DFT results

At the HSEsol level, B₂AlAsSb₂ (P3m1, trigonal) shows a computed smallest direct gap of 1.944 eV.
In experiments on FeP (Pnma), the ordered moment is 0.37 μB (MnP-type orthorhombic, helimagnetic, for Fe, neutron diffraction). At the PBE level, MnP-type FeP shows a largest spin moment on one atom of 0.678 μB.
According to PET-OMat-S (machine-learned potential), BaTi₂HfO₆ (P4/mmm, tetragonal) has a volume of 12.2 Å³ per atom.
Measurements on unstrained ZnS (zincblende, F-43m) find a hole mass of 0.59 m_e (300 K). According to PBE, zinc-blende ZnS (F-43m) (-2.4% biaxial strain in the (001) plane) has a hole mass (harmonic mean over directions) of 0.367 m_e, an energy relative to the unstrained cell of 7.014 meV/atom and a mean in-plane stress, positive in tension of -2.272 GPa.
At the PBE level, FeRuCo₂Ni₂ (Pm, monoclinic) (uniaxial [010] strain of +2%, laterally clamped) shows a net moment of 1.16 μB per atom.
According to AM05, Cu₂InAlO₄ (C2/m, monoclinic) (remark: doubtful) has a hole mass (harmonic mean over directions) of 3.073 m_e.
At the r²SCAN level, ZnMnSSe (R3m, rhombohedral) (remark: doubtful: it includes the strain energy of another functional's geometry) shows an energy of formation of -0.78 eV per atom.
According to PBE, Li₂ScTa (Pmm2, orthorhombic) has an energy of formation of 0.38 eV per atom.
At the PBE level, MnFePtCo₅ (Pmmm, orthorhombic) ([010] axis strained uniaxially by +2%) shows a net moment of 1.77 μB per atom.
At the PBEsol level, YZn₂ (Fd3̄m, cubic) shows a Poisson's ratio (Hill average) of 0.270, a longitudinal speed of sound in a polycrystal of 4.488 km/s, a transverse speed of sound in a polycrystal of 2.518 km/s and an elastic Debye temperature of 316.8 K.
At the PBEsol level, NaInB2C2 (P-3m1) (at 3 GPa) shows a lattice constant a of 2.808 Å, a lattice constant c of 9.276 Å, a density of 4.809 g/cm³ and a mean distance to the nearest neighbour of 1.985 Å.
According to PET-OMAD-S (machine-learned potential), Al2PAs (P-4m2) has a volume of 21.6 Å³ per atom.
At the PET-OMat-S (machine-learned potential) level, PtCo₃Si₄ (P4mm, tetragonal) shows a volume of 12.3 Å³ per atom.
At the PET-OMAD-S (machine-learned potential) level, NbWGeSi₃ (Amm2, orthorhombic) shows a bulk modulus of 181 GPa.
When unstrained TiO2 (anatase, I41/amd) is measured, the hole mass is 0.8 m_e (298 K). According to PBEsol, rutile TiO₂ (P4₂/mnm, tetragonal) (applied [110]–[001] shear of +3.6%) has a hole mass (harmonic mean over directions) of 3.150 m_e, an energy relative to the unstrained cell of 4.846 meV/atom and a shear stress of 4.275 GPa.
At the r²SCAN level, Cs2HfBr3I3 (R3m) (remark: doubtful) shows a mean electron mass of 1.42 electron masses.